Computed values

orthorhombic Au2Cu3 (Fdd2, No. 43) by DFT-r2SCAN → density of electronic states g(E) within roughly 0.2 eV on either side of the Fermi level 0.313 states/eV per atom, relative energy vs. the R-3m polymorph -54.51 meV/atom
Cr5Ir (P4/mmm), -1.5% biaxial strain in the (001) plane by OFR2 (remark: doubtful) → density of electronic states g(E) within roughly 0.2 eV on either side of the Fermi level 0.805 states/eV per atom, electron spin polarization in an energy window around EF 17.67 %, largest local spin magnetic moment μ_spin 1.214 μB
MnFe4Pt3 (Pm), -1% biaxial strain in the (001) plane by DFT-r2SCAN → magnetic moment 0.00 μ_B/atom
La2AgHg (Fm-3m) by DFT-r2SCAN → bulk modulus K 55 GPa
orthorhombic ordered Ta0.5Nb0.5B2 (Pmmm, No. 47) by HSEsol+SOC (remark: doubtful) → density of electronic states g(E) within roughly 0.4 eV on either side of the Fermi level 0.270 states/eV per atom
orthorhombic Ti2VPt (Ama2, No. 40) by DFT-PBEsol → formation enthalpy -0.62 eV per atom
TiFeRhGe (F-43m) by mBEEF → density of electronic states g(E) within roughly 0.2 eV on either side of the Fermi level 0.412 states/eV per atom, ⟨vF⟩ 2.998 10⁵ m/s, electron spin polarization in an energy window around EF 92.82 %, largest local spin magnetic moment μ_spin 1.338 μB
akimotoite (MgSiO3) (R-3, No. 148), -4.5% uniaxial strain along [1-100] by DFT-r2SCAN → hole effective mass (harmonic mean over directions) 1.405 m_0, strain-induced change in total energy 23.84 meV/atom, axial stress under uniaxial loading (tensile positive) -19.28 GPa
tetragonal ordered CoNiGe0.5Si0.5 (P4mm, No. 99) by DFT-r2SCAN (remark: doubtful; without LO-TO splitting) → highest optical phonon frequency at Γ 440 cm⁻¹
monoclinic Ti2NbAl9 (C2/m, No. 12), +2% biaxial strain in the (001) plane by DFT-PBEsol → density of electronic states g(E) within roughly 0.4 eV on either side of the Fermi level 0.356 states/eV per atom, strain-induced change in total energy 9.017 meV/atom, mean in-plane normal stress in the tension-positive convention 4.636 GPa
triclinic C4H12Br6O4Ta2 (P-1, No. 2) by rVV10 → mean atomic volume 14.7 Å3/atom; vs lab value: volume = 14.38 Å³/atom (100 K, diffraction)
monoclinic ZrTi4Ir (C2/m, No. 12), +0.75% biaxial strain in the (001) plane by DFT-PBEsol → density of electronic states g(E) within roughly 0.2 eV on either side of the Fermi level 1.220 states/eV per atom, strain-induced change in total energy 0.991 meV/atom, mean in-plane normal stress in the tension-positive convention 1.661 GPa
NiAs-type TiSb by r2SCAN+SOC → density of electronic states g(E) within roughly 0.2 eV on either side of the Fermi level 0.765 states/eV per atom
monoclinic ZrPtS4 (P2/m, No. 10), +1% uniaxial strain along [001], other dimensions held by rSCAN (remark: doubtful) → hole effective mass (harmonic mean over directions) 0.675 m_0
RbCuWO4 (I-4), +3% biaxial strain in the (001) plane by DFT (LDA) → calculated electronic band gap 1.67 eV
rock salt HgSe, at 1.5 GPa by DFT-r2SCAN → unit-cell edge length a 5.709 Å, crystal density 9.980 g/cm³, average nearest-neighbor distance ⟨dNN⟩ 2.854 Å, minimum first-shell distance around Se 2.854 Å, longest Se bond length in the first coordination shell 2.854 Å, volume change -2.123 %; vs lab value: HgSe (sphalerite, F-43m) at ambient pressure: density = 8.25 g/cm³
TiNbO4 (I-4m2), +6.75% shear strain between [100] and [001] by SCAN → density of electronic states g(E) within roughly 0.2 eV on either side of the Fermi level 0.350 states/eV per atom, electron spin polarization in an energy window around EF 76.74 %, largest local spin magnetic moment μ_spin 0.520 μB
monoclinic HfAl2F8 (C2/m, No. 12), +2% biaxial strain in the (010) plane by TM → hole effective mass (harmonic mean over directions) 1.908 m_0
orthorhombic Fe2Co3PdNi2 (Cmmm, No. 65) by DFT-PBEsol (remark: without LO-TO splitting) → highest optical phonon frequency at Γ 286 cm⁻¹
TiRu2Al5 (Pmmm) by MACE-MPA-0 (machine-learned potential) → GH 48.00 GPa, polycrystalline Young's modulus (Hill) 130.7 GPa, Poisson's ratio (Voigt–Reuss–Hill average) 0.361, polycrystalline longitudinal elastic wave velocity vl 6.338 km s⁻¹, polycrystalline shear wave velocity 2.957 km s⁻¹, Debye temperature from elastic constants 406.0 K
orthorhombic Pt3Rh2CuAl6 (Cmmm, No. 65) by vdW-DF-C09 → formation enthalpy -0.84 eV per atom
trigonal Ti2PdNi3Al2 (P3m1, No. 156), -2% uniaxial strain along [1-100] by DFT-r2SCAN → mean transverse strain ε_trans 0.632 %
In3GaAl2As5P (Cm) by DFT (LDA) (remark: doubtful: it includes the strain energy of another functional's geometry) → formation enthalpy -0.31 eV per atom
tetragonal CaAl2ZrO6 (P4/mmm, No. 123), on the lattice of SrAl2ZrO6 by AM05 → hole effective mass (harmonic mean over directions) 0.782 m_0
tetragonal SnPb9Si2 (P-4m2, No. 115) by DFT-r2SCAN → density of electronic states g(E) within roughly 0.4 eV on either side of the Fermi level 0.234 states/eV per atom
orthorhombic ordered Mg0.25Hg0.5Zn0.25Te (Pmm2, No. 25) by DFT-PBEsol → mean atomic volume 32.5 Å3/atom
hexagonal MgZrNi (P-62m, No. 189) by SevenNet-l3i5 (machine-learned potential) (remark: doubtful: it relaxed to a cell whose proportions differ from the given one's by over 8%) → formation enthalpy -0.27 eV per atom
monoclinic AgHgInTe3 (Cm, No. 8), Cm order with 57% unlike pairs by DFT-r2SCAN → mean atomic volume 34.7 Å3/atom
tetragonal HfZrNbSb (I4/mmm, No. 139) by DFT-HSE06 → formation enthalpy -0.45 eV per atom
rhombohedral Mn6Te5S (R3, No. 146), -0.8% uniaxial strain along [11-20] by r2SCAN+rVV10 → magnetic moment 0.00 μ_B/atom
rhombohedral SbS2H (R3m, No. 160) by rVV10 (remark: without LO-TO splitting) → highest optical phonon frequency at Γ 564 cm⁻¹
hexagonal ScHfN (P-6m2, No. 187), at 2.5 GPa by OFR2 → density of electronic states g(E) within roughly 0.2 eV on either side of the Fermi level 0.364 states/eV per atom